DFT results

Al2Te2S3 (space group C2/m); rev-vdW-DF2; atomic volume: 25.8 A^3/atom
dolomite CaMgC2O6, uniaxial strain ε = -0.8% along [11-20]; DFT (PBEsol); static dielectric constant ε0: 7.9; vs experiment: unstrained CaMgC2O6 (dolomite, R-3): static permittivity 6.8 (at GHz frequency)
intermetallic Li3Cu7 (space group C2/m); DFT (r2SCAN); formation energy from the elements: -0.01 eV per atom
Hf2Ir2Co2InSi (space group P-4m2); DFT (PBEsol); electronic density of states near the Fermi level (within about 0.2 eV): 0.677 states/eV per atom
intermetallic CaCrRh2 (space group P4/mmm); DFT (r2SCAN) (remark: doubtful); mL (most magnetic element): 0.012 Bohr magnetons
lanthanum yttrium scandium oxide (La2YScO6) (space group P-6m2), uniaxial strain ε = -3% along [0001]; PET-OMat-S (machine-learned potential); atomic volume: 19.5 A^3/atom
MoO2 (space group Pa-3), +3.6% shear strain between [001] and [110]; DFT (r2SCAN); electronic density of states near the Fermi level (within about 0.4 eV): 0.233 states/eV per atom; spin polarization near the Fermi level: 96.42 %; max. atomic spin moment ms: 1.989 Bohr magnetons; ΔE vs. the undeformed cell: 5.210 meV/atom; shear stress component: 4.480 GPa
S (space group P3221), +4.5% (11-20) biaxial strain; GW (G₀W₀@r2SCAN); computed bandgap energy: 3.56 eV; vs experiment: unstrained S (Fddd): band gap 2.6 eV (300 K)
scandium indium yttrium nitride (ScIn2YN4) (space group Pmm2), in the unit cell of ScGa2YN4; DFT (r2SCAN); computed minimum vertical band gap: 2.412 eV
Li4TeO5 (space group I4/m); DFT (PBEsol); atomic volume: 9.2 A^3/atom; vs experiment: Li4TeO5 (P-1): volume 9.12 Å³/atom (diffraction)
Ba2UCrO6 (space group P4/mmm), P4/mmm order with 67% unlike pairs; DFT (PBEsol) (remark: doubtful); computed bandgap energy: 0.00 eV
niobium tungsten vanadium oxide (Nb2WVO8) (space group Cmmm); DFT (r2SCAN) (remark: not the ground state); atomic volume: 11.3 A^3/atom
strontium copper oxide (SrCu2O2) (space group I41/amd); rigid-ion Morse (force field) (remark: doubtful: it relaxed to a cell whose proportions differ from the given one's by over 8%); atomic volume: 13.7 A^3/atom
magnesium copper chloride (MgCuCl3) (space group R-3); DFT (PBEsol); electron effective mass: 0.41 m_e
full-Heusler MnRh2Si; TPSS; atomic volume: 13.1 A^3/atom
Sc2Pt3Pd3 (space group Pmmm); SevenNet-l3i5 (machine-learned potential); lowest ω_opt(Γ) (< 0 if imaginary): 78.29 cm⁻¹
gadolinium palladium oxide (Gd4PdO7) (space group C2/m); hybrid DFT (HSE06); computed bandgap energy: 2.36 eV
manganese cobalt germanide (Mn2CoGe) (space group P4/mmm), +1.5% (001) biaxial strain; rVV10; mL (most magnetic element): 0.017 Bohr magnetons; ΔE vs. the undeformed cell: 4.461 meV/atom; mean in-plane stress σ∥ (positive = tensile): 3.736 GPa
NaYSSe (space group R3m); DFT (PBEsol); electron effective mass: 0.51 m_e
Si3GeSn2 (space group P3m1); hybrid DFT (HSE06); computed bandgap energy: 0.00 eV
Ti5Ni3 (space group Im-3m); HSE12s; atomic volume: 13.9 A^3/atom
C9H5N (space group P-1), at 2 GPa; HSE06+D3(BJ) (remark: doubtful); electron effective mass: 2.49 m_e
intermetallic Fe12Mn3Ni (space group Pm-3m); PET-OMat-S (machine-learned potential); Voigt–Reuss–Hill shear modulus: 75.95 GPa; Young's modulus (Voigt–Reuss–Hill average): 197.3 GPa; elastic stiffness constant C11: 225.8 GPa; elastic stiffness constant C12: 132.7 GPa; elastic stiffness constant C44: 105.4 GPa; Poisson's ratio (Hill): 0.299
lanthanum nickel ruthenium silicide (LaNiRuSi2) (space group P4/nmm); PET-OMat-S (machine-learned potential); lowest ω_opt(Γ) (< 0 if imaginary): 81.71 cm⁻¹